[rVV10] C6H8Cl6Cu2N4 in P-1, #2, (001)-plane biaxial strain: -0.8% (remark: not the ground state): volume = 12.9 Å³ per atom [experiment: unstrained C6H8Cl6Cu2N4 (P-1): volume = 13.16 Å³/atom (293 K, diffraction)]
[r2SCAN meta-GGA] ZrHf4Se10, 2D form: ionization potential = 5.95 eV
[DFT-LDA] PtRhMn4 in F-43m, #216 (remark: not the ground state): computed band gap = 0.00 eV
[DFT-LDA] CsOsF6 in R-3m: net moment = 0.38 μB per atom
[MACE-MPA-0 (machine-learned potential)] Pb2SnS3 in P-3m1, #164: elastic constant C44 = 36.21 GPa, Poisson's ratio (Hill average) = 0.298, longitudinal speed of sound in a polycrystal = 3.542 km/s, transverse speed of sound in a polycrystal = 1.898 km/s, elastic Debye temperature = 211.7 K
[HISS] Fe6Cu3PdNi2 in P4/mmm, -0.75% biaxial strain in the (001) plane: computed band gap = 0.00 eV
[mBEEF] TiSnPtS6 in Cm (remark: doubtful): mean electron mass = 0.82 electron masses
[r2SCAN meta-GGA] Bi2ZnHf6 in P-62m, #189 (remark: doubtful): volume = 21.7 Å³ per atom